Computed values

DFT-PBEsol run on platinum phosphide PtP₂ (C2/c) finished: D_calc = 8.635 g cm⁻³, nearest-neighbor distance averaged over all atoms = 2.252 Å, unit cell dimension a = 6.912 Å, cell length b = 5.828 Å, cell length c = 5.815 Å, conventional-cell β = 122.4 ° [expt.: PtP2 (Pa-3): density = 9.01 g/cm³ (298 K)]
DFT-r2SCAN run on Cd₂Zn₃Se₂Te₃ (Cm) finished: D_calc = 5.589 g cm⁻³, nearest-neighbor distance averaged over all atoms = 2.561 Å, unit cell dimension a = 14.32 Å, cell length b = 4.317 Å, cell length c = 10.59 Å, conventional-cell β = 119.2 °
DFT-PBEsol run on intermetallic Y₂PdInSn₄ (P4/mmm) finished: D_calc = 7.959 g cm⁻³, nearest-neighbor distance averaged over all atoms = 3.108 Å, unit cell dimension a = 4.594 Å, cell length c = 8.639 Å, avg. NN distance at the In site (12 neighbors) = 3.247 Å
DFT-PBEsol run on Sn₃C₉Si₄ (P3m1) finished: D_calc = 5.144 g cm⁻³, nearest-neighbor distance averaged over all atoms = 1.851 Å, unit cell dimension a = 2.800 Å, cell length c = 27.42 Å, avg. NN distance at the C site (4 neighbors) = 1.858 Å
DFT-r2SCAN run on B2 LuIr (Pm-3m), -0.5% biaxial strain in the (001) plane finished: D_calc = 16.43 g cm⁻³, nearest-neighbor distance averaged over all atoms = 2.889 Å, distance from iridium to the closest atom in its first coordination shell = 2.889 Å, maximum first-shell Ir–neighbour separation r_max = 2.889 Å, strain perpendicular to the (001) plane = 0.412 %
PBE+D3(BJ) run on 1T-SnSSe finished: D_calc = 5.290 g cm⁻³, nearest-neighbor distance averaged over all atoms = 2.643 Å, unit cell dimension a = 3.754 Å, cell length c = 5.909 Å, avg. NN distance at the Sn site (6 neighbors) = 2.657 Å
DFT (LDA) run on copper sulfide CuS (P6₃mc) finished: D_calc = 4.843 g cm⁻³, nearest-neighbor distance averaged over all atoms = 2.198 Å, unit cell dimension a = 3.550 Å, cell length c = 18.02 Å, avg. NN distance at the Cu site (4 neighbors) = 2.201 Å [expt.: CuS (covellite, P63/mmc): density = 4.67 g/cm³]
DFT-PBEsol run on V₂Nb₃CN₄ (Immm) finished: D_calc = 7.577 g cm⁻³, nearest-neighbor distance averaged over all atoms = 2.108 Å, unit cell dimension a = 3.013 Å, cell length b = 4.277 Å, cell length c = 15.26 Å, avg. NN distance at the V site (6 neighbors) = 2.114 Å
rev-vdW-DF2 run on ZnGeO₂ (Cmc2₁) finished: D_calc = 5.926 g cm⁻³, nearest-neighbor distance averaged over all atoms = 1.910 Å, unit cell dimension a = 4.300 Å, cell length b = 4.757 Å, cell length c = 9.316 Å, avg. NN distance at the Zn site (4 neighbors) = 2.143 Å
DFT-PBEsol run on intermetallic NiPd (R3̄m) finished: D_calc = 10.78 g cm⁻³, nearest-neighbor distance averaged over all atoms = 2.588 Å, unit cell dimension a = 2.653 Å, cell length c = 12.51 Å, avg. NN distance at the Pd site (12 neighbors) = 2.620 Å
DFT-PBEsol run on PdFe2 (C2/m) (remark: not the ground state) finished: D_calc = 9.871 g cm⁻³, nearest-neighbor distance averaged over all atoms = 2.428 Å, unit cell dimension a = 10.57 Å, cell length b = 2.702 Å, cell length c = 2.637 Å, conventional-cell β = 103.0 °
DFT-PBE run on hafnium carbide HfC (P6₃/mmc) finished: D_calc = 10.57 g cm⁻³, nearest-neighbor distance averaged over all atoms = 2.228 Å, unit cell dimension a = 3.858 Å, cell length c = 4.643 Å, avg. NN distance at the Hf site (4 neighbors) = 2.251 Å [expt.: HfC (face-centred cubic, Fm-3m): density = 12.7 g/cm³ (theoretical density)]
DFT-PBEsol run on C₃Si₅ (Cm) finished: D_calc = 2.949 g cm⁻³, nearest-neighbor distance averaged over all atoms = 1.822 Å, unit cell dimension a = 10.99 Å, cell length b = 3.141 Å, cell length c = 5.841 Å, conventional-cell β = 99.86 °
DFT-PBE run on CsInSn2O6 (P4/mmm) finished: D_calc = 6.851 g cm⁻³, nearest-neighbor distance averaged over all atoms = 2.207 Å, unit cell dimension a = 4.163 Å, cell length c = 8.126 Å, avg. NN distance at the Sn site (6 neighbors) = 2.084 Å
DFT-PBE run on yttrium aluminum nitride YAl₄N₅ (I4/m) finished: D_calc = 4.457 g cm⁻³, nearest-neighbor distance averaged over all atoms = 1.988 Å, unit cell dimension a = 6.669 Å, cell length c = 4.470 Å, avg. NN distance at the Al site (6 neighbors) = 2.128 Å
DFT-PBEsol run on CoGe3Ni2Si3 (I-4m2) finished: D_calc = 6.384 g cm⁻³, nearest-neighbor distance averaged over all atoms = 2.367 Å, unit cell dimension a = 3.891 Å, cell length c = 16.45 Å, avg. NN distance at the Ge site (4 neighbors) = 2.380 Å
DFT-PBE run on alpha-quartz GeO2 (P3121) finished: D_calc = 4.031 g cm⁻³, nearest-neighbor distance averaged over all atoms = 1.766 Å, unit cell dimension a = 5.088 Å, cell length c = 5.766 Å, avg. NN distance at the Ge site (4 neighbors) = 1.768 Å [expt.: density = 4.25 g/cm³ (hexagonal, 298 K), a = 4.98 Å (quartz)]
DFT-PBEsol run on sodium niobium sulfide NaNbS₂ (P6₃/mmc) finished: D_calc = 4.294 g cm⁻³, nearest-neighbor distance averaged over all atoms = 2.559 Å, unit cell dimension a = 3.380 Å, cell length c = 14.07 Å, avg. NN distance at the S site (7 neighbors) = 2.696 Å [expt.: a = 3.366, c = 14.52 Å (diffraction)]
DFT-r2SCAN run on rock-salt LiCl (Fm-3m) finished: D_calc = 2.146 g cm⁻³ [expt.: density = 2.068 g/cm³ (single crystal, 295 K)]
rev-vdW-DF2 run on cadmium tin zinc oxide CdSnZnO₃ (P4mm) finished: D_calc = 6.096 g cm⁻³, nearest-neighbor distance averaged over all atoms = 2.135 Å, unit cell dimension a = 3.955 Å, cell length c = 12.00 Å, avg. NN distance at the Cd site (4 neighbors) = 2.246 Å
DFT (LDA) run on bismuth nitride Bi₃N₅ (Imm2) finished: D_calc = 9.972 g cm⁻³, nearest-neighbor distance averaged over all atoms = 2.189 Å, unit cell dimension a = 3.461 Å, cell length b = 12.70 Å, cell length c = 5.283 Å, mean distance between the Bi site and its first-shell neighbors = 2.210 Å
DFT-PBE run on CuAu-ordered Ga₂SbAs finished: D_calc = 5.206 g cm⁻³, nearest-neighbor distance averaged over all atoms = 2.564 Å, unit cell dimension a = 4.233 Å, cell length c = 5.983 Å, avg. NN distance at the Ga site (4 neighbors) = 2.593 Å
DFT (LDA) run on InBN₂ (P3m1) finished: D_calc = 6.288 g cm⁻³, nearest-neighbor distance averaged over all atoms = 1.691 Å, unit cell dimension a = 3.013 Å, cell length c = 5.160 Å, avg. NN distance at the B site (4 neighbors) = 1.725 Å
DFT-PBEsol run on CdTiH₃F₃ (Pmmm) finished: D_calc = 3.047 g cm⁻³, nearest-neighbor distance averaged over all atoms = 1.844 Å, unit cell dimension a = 3.641 Å, cell length b = 3.820 Å, cell length c = 8.631 Å, avg. NN distance at the Ti site (6 neighbors) = 1.852 Å
DFT-PBE run on cubic Cs₂NaFeF₆ (Fm3̄m) finished: D_calc = 4.361 g cm⁻³, nearest-neighbor distance averaged over all atoms = 2.265 Å, unit cell dimension a = 8.873 Å, avg. NN distance at the Cs site (12 neighbors) = 3.146 Å [expt.: a = 8.739 Å (cubic elpasolite, high-pressure form)]
PBE+D3(BJ) run on lead tin phosphide PbSnP₂ (P3m1) finished: D_calc = 5.324 g cm⁻³, nearest-neighbor distance averaged over all atoms = 2.564 Å, unit cell dimension a = 4.006 Å, cell length c = 8.706 Å, avg. NN distance at the Sn site (4 neighbors) = 2.553 Å
PBE+D3(BJ) run on ReMoS₃Se (P3m1) finished: D_calc = 7.240 g cm⁻³, nearest-neighbor distance averaged over all atoms = 2.417 Å, unit cell dimension a = 3.134 Å, cell length c = 12.33 Å, avg. NN distance at the Re site (6 neighbors) = 2.473 Å
DFT-PBEsol run on rock-salt CrN (Fm-3m) (remark: not the ground state) finished: D_calc = 6.600 g cm⁻³, nearest-neighbor distance averaged over all atoms = 2.025 Å, unit cell dimension a = 4.050 Å, avg. NN distance at the Cr site (6 neighbors) = 2.025 Å [expt.: density = 6.12 g/cm³ (fcc), a = 4.15 Å (cubic, 298 K)]
DFT-PBE run on lutetium gallium aluminum sulfide LuGa₂AlS₆ (R3) finished: D_calc = 4.472 g cm⁻³, nearest-neighbor distance averaged over all atoms = 2.416 Å, unit cell dimension a = 6.328 Å, cell length c = 17.15 Å, mean distance between the S site and its first-shell neighbors = 2.515 Å
DFT-r2SCAN run on intermetallic PbSn (P4/mmm) finished: D_calc = 8.733 g cm⁻³, nearest-neighbor distance averaged over all atoms = 3.106 Å, unit cell dimension a = 3.158 Å, cell length c = 6.212 Å, avg. NN distance at the Sn site (6 neighbors) = 3.141 Å
PBE+D3(BJ) run on PbSiBr6 (C2) finished: D_calc = 4.536 g cm⁻³, nearest-neighbor distance averaged over all atoms = 2.499 Å, unit cell dimension a = 7.006 Å, cell length b = 12.41 Å, cell length c = 6.482 Å, conventional-cell β = 111.7 °
DFT-PBE run on Hf₃GeSn₂ (P6̄m2) finished: D_calc = 9.979 g cm⁻³, nearest-neighbor distance averaged over all atoms = 2.847 Å, unit cell dimension a = 3.952 Å, avg. NN distance at the Hf site (4 neighbors) = 2.852 Å